Computed values

Formula; Space group; Case; Theory; Remark; Calculated energy band gap [eV]; measured
lithium beryllium antimonide (LiBeSb); P6₃mc, no. 186; -; LAK; -; 1.25; -
GeSi₂N₄; R3m, no. 160; under 4 GPa; HSE06@PBE; -; 3.95; -
SnCP₂H₅I₃; Amm2, no. 38; -; HSE06@PBE; -; 1.64; -
SnGeO₂; Cmc2₁, no. 36; -; GW (G0W0@PBE); -; 2.01; -
Al₆PAs₅; P3m1, no. 156; -; HSE06@PBE; -; 2.31; -
face-centered tetragonal In; -; under 3 GPa; WC; -; 0.00; In (I4/mmm) at ambient pressure: band gap = 0 eV (a metal, no gap)
magnesium zinc oxide (MgZn₃O₄); Cm, no. 8; -; HSEsol; -; 2.94; MgZn3O4 (alloy, P63mc): band gap = 3.83 eV (film, optical absorption)
ZrSiC₂; P3m1, no. 156; +2% (0001) biaxial strain; PBEsol; -; 0.86; -
SnO2; C2221; -; PBEsol; -; 2.21; SnO2 (phase not stated): band gap = 3.5 eV (approximate value, undoped n-type)
Na₂BiSbO₆; R3, no. 146; +1% (0001) biaxial strain; HSE06@PBE; -; 2.73; -
barium lithium sulfide (BaLi₂S₂); P3̄m1, no. 164; -; HSE06@PBE; -; 3.70; -
α-MoB; -; +1% (100) biaxial strain; PBEsol; -; 0.00; unstrained MoB (α, I41/amd): band gap = 0 eV (metallic, no gap)
TiTa2NbO8; Cmmm; at 4 GPa; r2SCAN; -; 0.00; -
gallium aluminum oxide (GaAlO₃); R32, no. 155; -; HSE06@PBE; -; 5.85; GaAlO3 (alloy, R-3c): band gap = 6.45 eV (film, XPS energy-loss onset)
tungsten sulfide (WS₂); P6₃/mmc, no. 194; -2% (0001) biaxial strain; LDA; -; 0.88; unstrained WS2 (2H, P63/mmc): band gap = 1.35 eV
La3Ni2B2N3; I4/mmm; +2.4% biaxial strain in the (001) plane, other dimensions held; PBEsol; -; 0.00; unstrained La3Ni2B2N3 (I4/mmm): band gap = 0 eV (a metal, no gap)
WMoS₂Te₂; P6̄m2, no. 187; -; PBEsol; doubtful: so small a gap may close between the k-points; 0.04; -
γ-P₃N₅; -; -1.2% uniaxial deformation along [001]; PBEsol; -; 2.60; P3N5 (amorphous): optical gap = 5.1 eV (film, approximate value)
B2 RuAl; -; +1.2% (001) biaxial strain; PBE; -; 0.00; unstrained RuAl (Pm-3m): band gap = 0 eV (metallic, no gap)
Fe₇W intermetallic; Im3̄m, no. 229; -; PW91; -; 0.00; -
AlB4N4P; R3m; +1.5% biaxial strain in the (0001) plane, other dimensions held; GFN1-xTB (tight binding); doubtful: so small a gap may close between the k-points; 0.05; -
lanthanum iridium germanide (LaIr₃Ge₂); P6/mmm, no. 191; -1.5% uniaxial deformation along [11̄00]; r2SCAN; -; 0.00; -
trigonal Cs₃Sb₂Cl₉; P321, no. 150; under 8 GPa; HSE06@PBE; -; 2.26; Cs3Sb2Cl9 (P321) at ambient pressure: band gap = 2.96 eV (powder, diffuse reflectance)
ZrPI; -; sheet, +3% biaxial strain in its plane; HSE06@PBE; -; 2.68; -
Fe₃Co₂Pd₅ intermetallic; C2/m, no. 12; -0.8% (100) biaxial strain; PBE; -; 0.00; -
Pb2HfTiO6; R3m; -; PBE+U; -; 2.87; -
tetragonal perovskite BaTiO₃; -; -; LDA; -; 1.73; band gap = 3.3 eV (tetragonal)
anti-CdI2-type Ag₂O; -; -; PBEsol; -; 0.00; Ag2O (Pn-3m): band gap = 1.2 eV (300 K)
SrMg₂CO; P3m1, no. 156; -2.4% (101̄0) biaxial strain; HSE06; doubtful: the step to a band edge, which was taken from another method's bands, may not hold here; 0.00; -
Ru3NiSi4; Pm; -3.6% biaxial strain in the (100) plane; r²SCAN+rVV10; -; 0.00; -
Cu₄OS; P4̄3m, no. 215; -; HSE06; -; 2.40; -
potassium lanthanum titanium oxide (KLaTi₂O₆); P4/mmm, no. 123; -; PBE; -; 1.74; -